{"compound": "Ga2AlP3", "space_group": "No. 156", "system": "ε_biax = +2.4% in the (0001) plane", "method": "PBE+D4", "theoretical band-gap energy [eV]": 1.27}
{"compound": "cadmium sulfide", "space_group": "No. 156", "system": "ε_biax = -1.5% in the (0001) plane", "expt.": "unstrained CdS (F-43m): volume 24.81 Å³/atom (diffraction)", "method": "r2SCAN", "volume [Å3/atom]": 25.0}
{"compound": "scandium aluminate", "space_group": "No. 155", "expt.": "ScAlO3 (perovskite, Pnma): density 4.28 g/cm³", "method": "PBEsol", "a-axis length [Å]": 5.068, "cell parameter along the c axis [Å]": 13.57, "volumetric mass density [g/cc]": 3.959, "average nearest-neighbour interatomic distance [Å]": 1.956, "minimum distance from O to its nearest neighbors [Å]": 1.911, "longest O–X distance (X = first-shell neighbor) [Å]": 2.012}
{"compound": "B3 zinc oxide", "expt.": "ZnO (P63mc): Young's modulus 123.5 GPa (polycrystal, 298 K); ZnO (zincite, P63mc): shear modulus 44.2 GPa (polycrystal, 298 K, 99% dense, ultrasonic interferometry)", "method": "rev-vdW-DF2", "isotropic shear modulus μ (Hill approximation) [GPa]": 39.48, "polycrystalline Young's modulus (Hill) [GPa]": 108.0, "C11 [GPa]": 162.0, "C12 [GPa]": 123.9, "C44 [GPa]": 63.96}
{"compound": "Cs2Ag2Br5I", "space_group": "No. 42", "method": "TPSS", "theoretical band-gap energy [eV]": 0.00}
{"compound": "Ba2ZrTiO6", "space_group": "No. 38", "system": "ε_biax = -1% in the (100) plane", "method": "rigid-ion Morse (force field)", "remark": "doubtful", "strain energy [meV per atom]": 2.967, "mean in-plane normal stress in the tension-positive convention [GPa]": -3.506}
{"compound": "sinoite (disilicon dinitride oxide)", "method": "LDA", "reciprocal of the direction-averaged inverse hole effective mass [m_e]": 2.362}
{"compound": "GaAl2BN4", "space_group": "No. 156", "system": "P = 12 GPa", "method": "PBEsol", "volume [Å3/atom]": 9.1}